First-principles data

At the LDA level, w-BN (P63mc, hexagonal) shows a lattice constant a of 2.527 Å and a lattice constant c of 4.181 Å. In experiments on BN (P63mc), a = 2.55 Å (wurtzite, 300 K).

At the PBE+D3(BJ) level, WMo2Se6 (Cm, monoclinic) shows a lattice constant a of 12.81 Å, a lattice constant b of 3.282 Å and a lattice constant c of 9.879 Å.

According to PBEsol, a Pb-for-Al substitution (site 2 of 2) in Na2AgAl3O6 (C2/m, monoclinic) (site fraction 1/12) has a lattice constant a of 11.15 Å, a lattice constant b of 8.798 Å, a lattice constant c of 5.100 Å, a mean distance from the doped site to its 6 nearest neighbours of 2.239 Å and a change in volume per atom of 4.326 %.

According to PBEsol, ordered Ta1.5Nb0.5O5 (Amm2, orthorhombic) has a lattice constant a of 7.143 Å, a lattice constant b of 7.133 Å and a lattice constant c of 9.474 Å.

At the r2SCAN+D3(BJ) level, a Sb-for-Te substitution (site 1 of 2) in ordered In0.75Ga0.25Te0.5Se0.5 (P3m1, trigonal) (site fraction 1/8) shows a lattice constant a of 4.084 Å, a lattice constant c of 17.27 Å, a mean distance from the doped site to its 3 nearest neighbours of 2.812 Å and a change in volume per atom of -0.788 %.

According to PBE+D3(BJ), Hf2S3Se (P3m1) has a lattice constant a of 3.640 Å and a lattice constant c of 11.68 Å.

According to rev-vdW-DF2, alpha-SnSe (Pnma) has a lattice constant a of 11.71 Å, a lattice constant b of 4.210 Å, a lattice constant c of 4.420 Å, a density of 6.024 g/cm³, a mean distance to the nearest neighbour of 2.771 Å and a mean distance from Se to its 3 nearest neighbours of 2.818 Å. In experiments on SnSe (Pnma), a = 11.53 Å (low-temperature orthorhombic, Pnma setting, powder XRD, on the paper's own axes) and the density is 6.18 g/cm³ (orthorhombic distorted rock salt, 300 K).

According to PBEsol, S substituting for N in rock-salt ZrN (Fm-3m) (1 in 16) has a lattice constant a of 4.599 Å, a mean distance from the doped site to its 6 nearest neighbours of 2.465 Å and a change in volume per atom of 2.986 %.

According to PBEsol, an I-for-Br substitution in a sheet of AuBr (site fraction 1/18) has a lattice constant a of 5.759 Å, a lattice constant b of 5.903 Å, a height between the outermost atoms of 4.233 Å, a mean distance from the doped site to its 2 nearest neighbours of 2.603 Å and a change in area per atom of 0.650 %.

At the r²SCAN level, Si6Ge5Sn (P1) shows a lattice constant a of 3.978 Å, a lattice constant b of 6.889 Å and a lattice constant c of 10.51 Å.

According to PBEsol, NbC (Immm, orthorhombic) has a lattice constant a of 3.145 Å, a lattice constant b of 3.147 Å, a lattice constant c of 4.444 Å, a density of 7.922 g/cm³, a mean distance to the nearest neighbour of 2.222 Å and a mean distance from Nb to its 6 nearest neighbours of 2.224 Å. When NbC (face-centred cubic, Fm-3m) is measured, the density is 7.8 g/cm³.

According to PBEsol, a Mo-for-Ta substitution (site 2 of 2) in ordered Ta0.5Nb0.5N (Cm, monoclinic) (site fraction 1/8) has a lattice constant a of 10.60 Å, a lattice constant b of 2.883 Å, a lattice constant c of 5.767 Å, a mean distance from the doped site to its 6 nearest neighbours of 2.205 Å and a change in volume per atom of -0.468 %.

According to PBE, C40 TaSi2 (P6222) has a lattice constant a of 4.808 Å, a lattice constant c of 6.595 Å, a density of 8.948 g/cm³, a mean distance to the nearest neighbour of 2.583 Å and a shortest distance between two atoms of 2.566 Å. As measured, it has a = 4.77, c = 6.55 Å (C40) and a density of 9.14 g/cm³ (hexagonal, theoretical density).

At the PBEsol level, a Sn-for-P substitution (site 4 of 6) in In3GaAl2P6 (P3m1, trigonal) (16.7% Sn-doped) shows a lattice constant a of 4.005 Å, a lattice constant c of 20.60 Å, a mean distance from the doped site to its 4 nearest neighbours of 2.797 Å and a change in volume per atom of 4.540 %.

According to PBE, ordered Sn0.75Ge0.25O2 (Pmmm, orthorhombic) has a lattice constant a of 3.169 Å, a lattice constant b of 6.689 Å and a lattice constant c of 6.756 Å.

At the PBEsol level, a C-for-N substitution (next to 2 Al and 4 Sc) in ordered Sc0.75Al0.25N (Cmmm, orthorhombic) (25% C-doped) shows a lattice constant a of 6.259 Å, a lattice constant b of 8.993 Å, a lattice constant c of 3.090 Å, a mean distance from the doped site to its 6 nearest neighbours of 2.237 Å and a change in volume per atom of 3.205 %.